| crystal | space group | case | method | remark | result | measured |
|---|---|---|---|---|---|---|
| hexagonal VScO3 | P63/mmc, no. 194 | - | r²SCAN | - | magnetic moment 0.40 μB/atom | - |
| orthorhombic Pb3SnSe3Te | Amm2, no. 38 | - | TASK | doubtful | electron effective mass 0.17 m_e | - |
| CoCu | P4/nmm | at 10 GPa | SCAN+rVV10 | - | density of states within about 0.2 eV of the Fermi level 0.549 states/eV per atom; mean Fermi velocity 4.679 10⁵ m/s; spin polarisation near the Fermi level -49.33 %; largest spin moment on one atom 1.781 μB | - |
| cubic Mn3Ge | Pm-3n, no. 223 | - | LDA (VWN) | - | density of states within about 0.2 eV of the Fermi level 1.568 states/eV per atom; spin polarisation near the Fermi level 34.00 %; largest spin moment on one atom 0.500 μB | Mn3Ge (hexagonal, breathing kagome, P63/mmc): ordered moment = 2.2 μB (for Mn, 10 K, polarized neutron diffraction) |